rhombohedral HgCd4S3Te2 in R3m by DFT-PBEsol (remark: without LO-TO splitting) -> top optical phonon 284 cm-1
kesterite SnZnAg2Te4 by SevenNet-l3i5 (machine-learned potential) (remark: without LO-TO splitting) -> top optical phonon 164 cm-1
D022-Ga3Ti in I4/mmm by PET-OMAD-S (machine-learned potential) (remark: without LO-TO splitting) -> top optical phonon 266 cm-1
cubic CaSiO3 perovskite in Pm-3m, -1% uniaxial strain along [001] by DFT-HSE06 (remark: without LO-TO splitting) -> top optical phonon 777 cm-1
tetragonal Pd2Nb3 in I4/mmm, +1.5% biaxial strain in the (001) plane by DFT-PBEsol (remark: without LO-TO splitting) -> top optical phonon 237 cm-1
beta-PbO2 in P4_2/mnm, +1.5% biaxial strain in the (110) plane, other dimensions held by DFT-PBEsol (remark: without LO-TO splitting) -> top optical phonon 584 cm-1; vs experiment: unstrained PbO2 (P42/mnm): highest zone-centre phonon = 653 cm⁻¹ (Raman)
hexagonal VTaB4 in P6/mmm by DFT-PBEsol (remark: without LO-TO splitting) -> top optical phonon 865 cm-1
cubic Zn3GeN in Pm-3m by DFT-PBEsol (remark: without LO-TO splitting) -> top optical phonon 402 cm-1
Ba2Ag2SeTeCl2 in P4mm by DFT-HSE06 (remark: without LO-TO splitting) -> top optical phonon 213 cm-1
tetragonal AlB2N2P in I-4m2 by PET-OMat-S (machine-learned potential) (remark: without LO-TO splitting) -> top optical phonon 912 cm-1
SnGe5S2Te4 in Cm, -2% uniaxial strain along [100] by PET-MAD-S 1.6 (machine-learned potential) (remark: doubtful: the cells may differ in a second way, such as a distortion that only some of them made, so their differences needn't come from the stated change; without LO-TO splitting) -> top optical phonon 253 cm-1
rhombohedral SnSr4S5 in R-3m by DFT-PBEsol (remark: without LO-TO splitting) -> top optical phonon 275 cm-1
monoclinic BiAl2SbTe4 in P2/m, at 3 GPa by DFT (LDA) (remark: without LO-TO splitting) -> top optical phonon 270 cm-1
tetragonal Ga3PdIr2 in P4/mmm, +1.5% shear strain between [100] and [001] by DFT-PBEsol (remark: without LO-TO splitting) -> top optical phonon 246 cm-1
triclinic Sr3Ra3Se2O4 in P-1, on the lattice of Ra3Sr3S2O4 by DFT-PBEsol (remark: without LO-TO splitting) -> top optical phonon 387 cm-1
Zr2Ir3Cd2 in R-3m, -2.4% uniaxial strain along [1-100] by DFT-PBEsol (remark: without LO-TO splitting) -> top optical phonon 212 cm-1
tetragonal Pt2RuV in P4/mmm, on the lattice of VFePt2 by DFT-PBEsol (remark: without LO-TO splitting) -> top optical phonon 250 cm-1
trigonal PtTiS2Se2 in P-3m1, at 6 GPa by BEEF-vdW (remark: without LO-TO splitting) -> top optical phonon 340 cm-1
orthorhombic HRhS2 in Pmn2_1, +2% biaxial strain in the (010) plane by BEEF-vdW (remark: without LO-TO splitting) -> top optical phonon 2585 cm-1
BaCuZn2 in R-3m by DFT-r2SCAN (remark: without LO-TO splitting) -> top optical phonon 190 cm-1
SnPtS4 in P2/m by PET-OMAD-S (machine-learned potential) (remark: without LO-TO splitting) -> top optical phonon 360 cm-1
wolframite NbInO4, +4.5% shear strain between [100] and [010] by DFT-PBEsol (remark: without LO-TO splitting) -> top optical phonon 793 cm-1; vs experiment: unstrained NbInO4 (P2/c): highest zone-centre phonon = 817 cm⁻¹ (powder, Raman spectroscopy)
orthorhombic TiAg2Cs2S4 in C222 by PET-MAD-S 1.6 (machine-learned potential) (remark: without LO-TO splitting) -> top optical phonon 393 cm-1
ZnO in R3m by rigid-ion Morse (force field) (remark: without LO-TO splitting) -> top optical phonon 665 cm-1; vs experiment: ZnO (P63mc): highest zone-centre phonon = 552 cm⁻¹ (the silent B1 mode, at 10 K, by inelastic neutron scattering, on a single crystal)